SO2 in Fdd2, no. 43 / HSE06 / volume per atom: 24.1 Å³ per atom [experiment: SO2 (Aea2): volume 18.45 Å³/atom (143 K, diffraction)]
Ti4PAsBiSb in P2/m, no. 10, ε_biax = -1.5% in the (001) plane / HSE06 / volume per atom: 18.5 Å³ per atom